Simulation summary

Experiment gives CaMgSi2O6 (C2/c) a = 9.743, b = 8.923, c = 5.251 Å (on the paper's own axes). At the r2SCAN+D3 level, diopside (CaMgSi2O6) in C2/c shows a cell parameter a of 9.718 angstrom, a unit cell dimension b of 8.859 angstrom, a unit-cell edge length c of 5.236 angstrom and a ∠(a, c) of 105.78 degrees.